| crystal | symmetry | system | functional | remark | result | experiment |
|---|---|---|---|---|---|---|
| rhombohedral GaAl₄P₄As | R3m, No. 160 | +3.6% shear deformation between [0001] and [112̄0] | PET-MAD-S 1.6 (machine-learned potential) | - | energy relative to the unstrained cell 3.361 meV/atom; shear stress 1.452 GPa | - |
| triclinic C₂₂H₁₂S₄ | P1̄, No. 2 | external pressure of 4 GPa | LDA | doubtful | hole mass (harmonic mean over directions) 3.156 m_e | - |
| hexagonal TiSiC₂ | P6₃mc, No. 186 | +1.2% shear deformation between [0001] and [112̄0] | PBEsol | - | lowest optical phonon at the zone centre (negative if imaginary) 102.8 cm⁻¹ | - |
| orthorhombic Sc₂CoAs | Amm2, No. 38 | biaxially strained by -2.4% in the (010) plane | PBEsol+DMFT | - | largest lasting moment of a d shell in the paramagnet 0.269 μB; largest instantaneous moment of a d shell 1.431 μB; mass enhancement of the quasiparticles 1.277 | - |
| Sn2Ge5Si | Pmm2 | - | OFR2 | - | volume 25.0 Å³ per atom | - |
| Ba2In | P-62m | - | PBEsol | - | volume 43.0 Å³ per atom | - |
| CH7F5N6O2S | P-1 | at 2 GPa | r²SCAN+D3(BJ) | - | volume 8.6 Å³ per atom | CH7F5N6O2S (P-1) at ambient pressure: volume 10.11 Å³/atom (293 K, diffraction) |
| tetragonal CdSn₄Se₅ | I4/mmm, No. 139 | - | PET-MAD-S 1.6 (machine-learned potential) | without LO-TO splitting | top optical phonon 173 cm⁻¹ | - |
| tetragonal CaCuFeGe₂ | I4̄m2, No. 119 | - | SevenNet-l3i5 (machine-learned potential) | not the ground state | volume 17.4 Å³ per atom | - |
| monoclinic Sn₂Ge₅Se₃Te₄ | Cm, No. 8 | biaxially strained by +2% in the (100) plane | PBEsol | - | energy relative to the unstrained cell 6.343 meV/atom; mean in-plane stress, positive in tension 1.899 GPa | - |
| orthorhombic Hf₄Ru₃Co | Pmmm, No. 47 | biaxially strained by -0.5% in the (001) plane | PBEsol+DMFT | - | largest lasting moment of a d shell in the paramagnet 0.559 μB; largest instantaneous moment of a d shell 1.508 μB; mass enhancement of the quasiparticles 1.511 | - |
| tetragonal YSc₂Pd₃ | P4/mmm, No. 123 | biaxially strained by +1.6% in the (001) plane | PBEsol | - | volume 18.8 Å³ per atom | - |
| C10H10O4Te2 | P-1 | at 1 GPa | rVV10 | - | hole mass (harmonic mean over directions) 1.011 m_e | - |
| rhombohedral TaGaO₂ | R3̄m, No. 166 | same cell size and shape as VGaO₂ | r2SCAN | - | mean distance to the nearest neighbour 1.961 Å; mean distance from the Ta site to its 6 nearest neighbours 2.097 Å | - |
| rhombohedral InLaPd₂ | R3̄m, No. 166 | - | PBEsol | - | volume 21.5 Å³ per atom | InLaPd2 (P63/mmc): volume 21.84 Å³/atom (293 K, diffraction) |
| cubic CsHgCl₃ | - | - | MACE-MPA-0 (machine-learned potential) | - | longitudinal speed of sound in a polycrystal 3.111 km/s; transverse speed of sound in a polycrystal 1.557 km/s; elastic Debye temperature 164.4 K | - |